Computed values

formula & space group & theory & remark & result & experiment \\
\hline
Cu2HgSnSeS3 & Cm & HSE06 & - & calculated E$_g$ (direct) 0.71 eV; bandgap calculated with spin–orbit coupling (SOC) 0.70 eV; D$_{calc}$ 5.76 g/cm3; decomposition energy (negative if stable) 6 meV/atom & - \\
trigonal YCuTe$_2$ (yttrium copper telluride) & P3m1, No. 156 & HSE06 & - & calculated E$_g$ (direct) 2.10 eV & - \\
cubic MgZn$_3$S$_4$ (magnesium zinc sulfide) & P$\bar{4}$3m, No. 215 & HSEsol & - & calculated E$_g$ (direct) 3.50 eV; D$_{calc}$ 3.61 g/cm3; decomposition energy (negative if stable) 26 meV/atom & Zn0.75Mg0.25S (alloy, P63mc): band gap = 3.95 eV (film, 300 K, optical transmission) \\
rhombohedral RbTbS$_2$ (rubidium terbium sulfide) & R$\bar{3}$m, No. 166 & HSE06 & 4f levels left out & calculated E$_g$ (direct) 3.91 eV & - \\
monoclinic PbTi$_2$O$_6$ (lead titanium oxide) & C2/m, No. 12 & r2SCANh & - & calculated E$_g$ (direct) 2.48 eV; bandgap calculated with spin–orbit coupling (SOC) 2.23 eV; D$_{calc}$ 6.18 g/cm3; decomposition energy (negative if stable) 20 meV/atom & - \\
alpha-PbO2-type germanium dioxide & - & HSE06 & - & calculated E$_g$ (direct) 3.90 eV & GeO2 (rutile, P42/mnm): band gap = 4.68 eV \\
tetragonal EuLi$_2$SiTe$_4$ & I$\bar{4}$2m, No. 121 & HSE06 & - & calculated E$_g$ (direct) 1.21 eV & - \\
orthorhombic SiSeS & Ima2, No. 46 & HSE06 & - & calculated E$_g$ (direct) 3.48 eV; bandgap calculated with spin–orbit coupling (SOC) 3.21 eV & - \\
monoclinic Cu$_2$GeTeS$_2$ & Cc, No. 9 & r2SCAN & - & calculated E$_g$ (direct) 0.10 eV & - \\
tetragonal Ga$_2$GeSe & I$\bar{4}$2d, No. 122 & HSE06 & - & calculated E$_g$ (direct) 1.20 eV; bandgap calculated with spin–orbit coupling (SOC) 1.09 eV & - \\
triclinic InGa$_2$AlO$_6$ (indium gallium aluminum oxide) & P$\bar{1}$, No. 2 & HSE06 & - & calculated E$_g$ (direct) 4.18 eV & - \\
rhombohedral Mg$_3$IrO$_6$ (magnesium iridium oxide) & R$\bar{3}$, No. 148 & HSE06 & - & calculated E$_g$ (direct) 1.94 eV; bandgap calculated with spin–orbit coupling (SOC) 1.60 eV & - \\
AuGaSe2 & I-42d & HSE06 & - & calculated E$_g$ (direct) 0.06 eV & - \\
In$_5$CuS$_8$ thiospinel & - & HSEsol & - & calculated E$_g$ (direct) 1.28 eV; D$_{calc}$ 4.95 g/cm3; decomposition energy (negative if stable) -7 meV/atom & Cu0.5In2.5S4 (alloy, spinel, Fd-3m): density = 4.85 g/cm³ (X-ray density); In5CuS8 (alloy, Fd-3m): smallest direct gap = 1.62 eV (300 K, photoresponse edge of a surface barrier) \\
LuAuO2 & R-3m & HSE06 & - & calculated E$_g$ (direct) 3.54 eV; D$_{calc}$ 10.62 g/cm3 & - \\
rhombohedral PdSnF$_6$ (palladium tin fluoride) & R$\bar{3}$, No. 148 & HSE06 & - & calculated E$_g$ (direct) 4.25 eV & - \\
PbZrO4 & P2/c & r2SCAN & - & calculated E$_g$ (direct) 2.43 eV & - \\
monoclinic Be$_5$Te$_3$Se$_2$ & C2, No. 5 & HSE06 & - & calculated E$_g$ (direct) 3.24 eV & - \\
triclinic LaBi$_7$Ti$_6$O$_{24}$ (lanthanum bismuth titanium oxide) & P1, No. 1 & HSE06 & - & calculated E$_g$ (direct) 4.13 eV; bandgap calculated with spin–orbit coupling (SOC) 3.45 eV; D$_{calc}$ 7.68 g/cm3; decomposition energy (negative if stable) 1 meV/atom & - \\
monoclinic LuYO$_4$ & Cm, No. 8 & HSE06 & - & calculated E$_g$ (direct) 5.93 eV & - \\
defect chalcopyrite cadmium indium selenide & - & HSE06 & - & calculated E$_g$ (direct) 1.85 eV; bandgap calculated with spin–orbit coupling (SOC) 1.71 eV & smallest direct gap = 1.49 eV (β, absorption edge), band gap = 1.3 eV (β, indirect, absorption edge) \\
Ge5Te6 & C2/m & HSE06 & - & calculated E$_g$ (direct) 0.68 eV; bandgap calculated with spin–orbit coupling (SOC) 0.26 eV & - \\
triclinic Tb$_7$Cu$_3$Te$_{12}$ (terbium copper telluride) & P1, No. 1 & HSE06 & 4f levels left out & calculated E$_g$ (direct) 1.67 eV; bandgap calculated with spin–orbit coupling (SOC) 0.64 eV & - \\
trigonal Lu$_2$MoO$_6$ (lutetium molybdenum oxide) & P321, No. 150 & r2SCANh & - & calculated E$_g$ (direct) 3.57 eV; D$_{calc}$ 7.88 g/cm3; decomposition energy (negative if stable) 44 meV/atom & - \\
zinc-blende cadmium telluride & - & HSE06 & - & calculated E$_g$ (direct) 1.49 eV; bandgap calculated with spin–orbit coupling (SOC) 1.19 eV; D$_{calc}$ 5.61 g/cm3; decomposition energy (negative if stable) -357 meV/atom & band gap = 1.45 eV (bulk), band gap = 1.44 eV (β, 300 K), density = 5.85 g/cm³ (cubic) \\
orthorhombic CaTi$_2$SnO$_6$ (calcium titanium tin oxide) & Pmn2$_1$, No. 31 & r2SCAN+rVV10 & - & calculated E$_g$ (direct) 1.14 eV & - \\
hexagonal LaHTe & P$\bar{6}$m2, No. 187 & HSE06 & - & calculated E$_g$ (direct) 2.89 eV & - \\
barium tetragermanate-type BaSi$_4$O$_9$ & P321, No. 150 & HSE06 & - & calculated E$_g$ (direct) 6.45 eV; bandgap calculated with spin–orbit coupling (SOC) 6.45 eV & - \\
cubic La$_3$In$_2$Ga$_3$O$_{12}$ (lanthanum indium gallium oxide) & Ia$\bar{3}$d, No. 230 & HSE06 & - & calculated E$_g$ (direct) 4.57 eV; bandgap calculated with spin–orbit coupling (SOC) 4.56 eV; D$_{calc}$ 6.41 g/cm3; decomposition energy (negative if stable) -34 meV/atom & - \\
tetragonal Rb$_5$CuI$_4$ (rubidium copper iodide) & I4/mmm, No. 139 & HSE06 & - & calculated E$_g$ (direct) 2.41 eV & - \\
rhombohedral Ba$_4$TiO$_6$ (barium titanium oxide) & R$\bar{3}$c, No. 167 & r2SCAN & - & calculated E$_g$ (direct) 3.20 eV & - \\
triclinic NbTe$_4$Br & P$\bar{1}$, No. 2 & HSE06 & - & calculated E$_g$ (direct) 1.14 eV; D$_{calc}$ 5.48 g/cm3; decomposition energy (negative if stable) 22 meV/atom & - \\